{"formula": "RbScO2 (rubidium scandium oxide)", "sg": "I-42d", "case": "at 3 GPa", "xc": "RPA@r²SCAN", "enthalpy difference with respect to the P63/mmc structure [meV/atom]": 150.9}
{"formula": "α-lithium oxide", "case": "+6.75% shear strain between [001] and [110]", "xc": "DFT (LDA)", "wavenumber of the lowest-lying optical phonon at the Brillouin zone centre (negative if imaginary) [cm^-1]": 423.9, "⟨ε∞⟩": 2.927, "long-wavelength index of refraction (isotropic average)": 1.711, "experiment": "unstrained Li2O (Fm-3m): electronic permittivity = 2.68 (infrared reflectivity), refractive index = 1.644 (at 589.3 nm, 293 K)"}
{"formula": "Zr2W2C3 (zirconium tungsten carbide)", "sg": "R-3m", "xc": "DFT-r2SCAN", "ρab (phonon-limited, 300 K) [μΩ cm]": 56.78, "phonon resistivity ρph parallel to c at room temperature [μΩ cm]": 68.12, "electron-phonon coupling parameter": 0.665, "electron mean free path at room temperature [nm]": 3.970}
{"formula": "Al2CrN3 (aluminum chromium nitride)", "sg": "C2/m", "xc": "DFT-HSE06", "V/N [Å³ per atom]": 8.5}
{"formula": "HfZr2NbN4 (hafnium zirconium niobium nitride)", "sg": "P3m1", "xc": "DFT-r2SCAN", "ΔEf [eV/atom]": -1.71}
{"formula": "GaAl3N4 (gallium aluminum nitride)", "sg": "R-3m", "case": "-2% biaxial strain in the (0001) plane", "xc": "DFT-r2SCAN", "cell parameter a [Å]": 2.829, "unit cell dimension c [Å]": 28.43, "ρ [g/cc]": 5.226, "mean NN distance [Å]": 2.008, "shortest bond length from N to its first coordination sphere [Å]": 1.996, "maximum first-shell bond length around nitrogen [Å]": 2.061}
{"formula": "ZrHfN2 (zirconium hafnium nitride)", "sg": "R-3m", "xc": "DFT-HSE06", "computed energy gap [eV]": 0.00}
{"formula": "MgCdVO4 (magnesium cadmium vanadium oxide)", "sg": "Cm", "xc": "OFR2", "net magnetic moment μ [μB/atom]": 0.14}
{"formula": "C11b Ti2Pd", "case": "-0.75% uniaxial strain along [100]", "xc": "DFT-PBEsol", "wavenumber of the lowest-lying optical phonon at the Brillouin zone centre (negative if imaginary) [cm^-1]": 157.9}
{"formula": "Ag2Se", "sg": "Cmcm", "xc": "DFT-r2SCAN", "V/N [Å³ per atom]": 19.2, "experiment": "Ag2Se (P212121): volume = 19.80 Å³/atom (diffraction)"}
{"formula": "CdAg6Al intermetallic", "sg": "P-6m2", "xc": "DFT (LDA)", "remark": "doubtful: it includes the strain energy of another functional's geometry", "ΔEf [eV/atom]": -0.06}
{"formula": "Ag2Cu3Al3", "sg": "R32", "xc": "DFT-PBEsol", "ΔEf [eV/atom]": -0.07}
{"formula": "ZrMg5 intermetallic", "sg": "P2/m", "xc": "SCAN+rVV10", "V/N [Å³ per atom]": 21.9}
{"formula": "K2BaSrI6 (potassium barium strontium iodide)", "sg": "R3", "xc": "DFT-r2SCAN", "hole eff. mass (directional harmonic avg.) [m_0]": 1.114}
{"formula": "Sc2CS", "sg": "R3m", "case": "+2% biaxial strain in the (0001) plane", "xc": "PBEsol on HSE06 bands with spin–orbit coupling", "remark": "doubtful", "μp at room temperature (isotropic average) [cm²/(V s)]": 103.0, "average μh in the strain plane at room temperature [cm²/(V s)]": 17.08, "hole drift mobility perpendicular to the plane of strain (T = 300 K) [cm²/(V s)]": 275.0}
{"formula": "IO2F", "sg": "Cc", "case": "+1% biaxial strain in the (010) plane", "xc": "r²SCAN+D3(BJ)", "remark": "doubtful: it relaxed to a cell whose proportions differ from the given one's by over 8%; without LO-TO splitting", "top zone-centre optical mode [cm^-1]": 891}